## BaPd2Bi3 (R-3m), neutral H interstitial, 24-atom cell
vdW-DF2 results
density of states within about 0.4 eV of the Fermi level: 0.412 states/eV per atom

## WMo3Se8 (Imm2), neutral W-on-Mo antisite (site 1 of 2), 24-atom cell, from the pure elements
r2SCAN+rVV10 results
formation energy: 0.43 eV

## hafnium zirconium nitride Hf₄ZrN₄ (No. 87), neutral N vacancy (V_N), relative to the pure elements, supercell of 36 atoms
r²SCAN results
remark: doubtful
formation energy: 3.72 eV

## SrNiCu₂Ga₄ intermetallic (No. 166), (10-10) surface plane, slab thickness = 5.9 Å
AM05 results
density of states within about 0.2 eV of the Fermi level: 0.411 states/eV per atom

## zirconium lead oxide ZrPbO₄ (No. 109), (110) surface plane, slab thickness = 12.3 Å
HSE06 results
mean distance to the nearest neighbour: 2.056 Å
distance between the film's outermost nuclei: 11.89 Å
shortest distance between two atoms: 1.978 Å

## ZrS₂I₂ (No. 12)
LDA results
hole mass (harmonic mean over directions): 2.137 m_e

## silver palladium zinc silicide AgPdZnSi₂ (No. 5)
r²SCAN results
elastic Debye temperature: 318.6 K

## zirconium tin sulfide ZrSnS₄ (No. 12), 2D sheet, layer count 2
r2SCAN+D3(BJ) results
calculated band gap: 1.60 eV

## MoCuAl4 (P4/mmm), (101) surface, 16.9 Å film
LDA results
work function: 4.50 eV

## CsRbAuP (Amm2), neutral Au-on-Cs antisite, 32-atom cell, from the pure elements
PBEsol results
formation energy: 0.53 eV

## Ti₅RuFe₄ intermetallic (No. 123)
PBEsol results
formation energy: -0.52 eV/atom

## Ca2MgCu3As4 (P-4m2)
M06-SX results
density of states within about 0.4 eV of the Fermi level: 0.071 states/eV per atom

## Ir₅Sn₇ intermetallic (No. 107), Sn-site Sb (Sb_Sn) (site 2 of 3), on 1 of 21 sublattice sites
vdW-DF results
density of states within about 0.4 eV of the Fermi level: 0.379 states/eV per atom

## sodium mercury fluoride Na₂HgF₄ (No. 12), (010) surface plane, slab thickness = 5.1 Å
BEEF-vdW results
remark: doubtful: it includes the strain energy of another functional's geometry
surface energy: 0.48 J/m2

## sodium scandium chromium selenide Na₂ScCrSe₄ (No. 10), Cr-site Co (Co_Cr), on 1 of 4 sublattice sites
GAM results
net spin moment of the cell: 11.01 μB
largest spin moment on one atom: 3.343 μB

## Sr2NiZn2P3 (P63/mmc), Zr substituting for Sr, 1 in 12
r²SCAN results
density of states within about 0.4 eV of the Fermi level: 0.234 states/eV per atom

## molybdenum rhenium selenide MoReSe₄ (No. 59)
rev-vdW-DF2 results
density of states within about 0.4 eV of the Fermi level: 0.419 states/eV per atom

## (010)-oriented ordered GeSe₀.₅Te₀.₅ surface (No. 8), slab thickness = 10.1 Å
vdW-DF3-opt2 results
calculated smallest direct gap: 0.882 eV

## CdI2-type VBr₂, 2D sheet, number of layers: 1
HSE06+D3 results
remark: not the ground state
electron affinity: 2.39 eV

## TiTaAl₄ intermetallic (No. 119), neutral Ta vacancy (V_Ta), relative to the pure elements, supercell of 24 atoms
r2SCAN+D3(BJ) results
formation energy: 1.27 eV

## ScAlN2 (P2/m), neutral Sc vacancy (site 2 of 3), 32-atom cell, from the pure elements
HSE06 results
remark: doubtful: it includes the strain energy of another functional's geometry
formation energy: 10.64 eV

## fergusonite NbYO₄ (No. 15), O-site H (H_O) (4-fold site), on 1 of 16 sublattice sites
WC results
net spin moment of the cell: 1 μB
largest spin moment on one atom: 0.515 μB

## kusachiite (CuBi₂O₄)
r2SCANh results
remark: not the ground state
calculated widest gap near the Fermi level: 2.015 eV
calculated gap between filled and empty levels: 2.015 eV
largest spin moment on one atom: 0.685 μB
measured: band gap = 1.8 eV (p-type), ordered moment = 0.93 μB (for Cu, 1.5 K, neutron powder diffraction)

## tin germanide SnGe₅ (No. 164)
HSE12 results
density of states within about 0.4 eV of the Fermi level: 0.075 states/eV per atom

## gallium aluminum phosphide Ga₅Al₂P₇ (No. 8)
vdW-DF3-opt1 results
calculated widest gap near the Fermi level: 1.556 eV
calculated gap between filled and empty levels: 1.556 eV

## WO3 (P212121), Ta substituting for W, 1 in 8
HSE06 results
remark: doubtful: the cell isn't fully relaxed
calculated widest gap near the Fermi level: 2.811 eV
calculated gap between filled and empty levels: 0.000 eV
measured: undoped WO3 (phase not stated): band gap = 2.7 eV (indirect, approximate)

## TaGe2 (P3212), neutral Ta vacancy, 27-atom cell, Ge-rich
optB88-vdW results
remark: doubtful: it includes the strain energy of another functional's geometry
formation energy: 1.41 eV

## PdCs₂I₂Cl₄ (No. 139), Cs-site Rb (Rb_Cs), on 1 of 8 sublattice sites
PET-MAD-S 1.6 (machine-learned potential) results
substitution energy: 0.24 eV

## L12 Fe₃Ge, Ge-site Ag (Ag_Ge), with 12.5% silver
MVS results
density of states within about 0.4 eV of the Fermi level: 0.521 states/eV per atom
spin polarisation near the Fermi level: -22.74 %
net spin moment of the cell: 61.52 μB
largest spin moment on one atom: 2.692 μB

## lanthanum copper silicide LaCu₂Si₂ (No. 69)
MACE-MPA-0 (machine-learned potential) results
volume: 17.3 Å³/atom

## Ca₆Mg₅Al intermetallic (No. 12), Mg-site Mn (Mn_Mg) (site 1 of 3), on 1 of 10 sublattice sites
LDA results
density of states within about 0.4 eV of the Fermi level: 0.845 states/eV per atom
spin polarisation near the Fermi level: -11.89 %
net spin moment of the cell: 4.075 μB
largest spin moment on one atom: 4.250 μB

## (100)-oriented Cu₂SrSiS₄ surface (No. 121), slab thickness = 12.3 Å
LDA results
ionization energy: 4.87 eV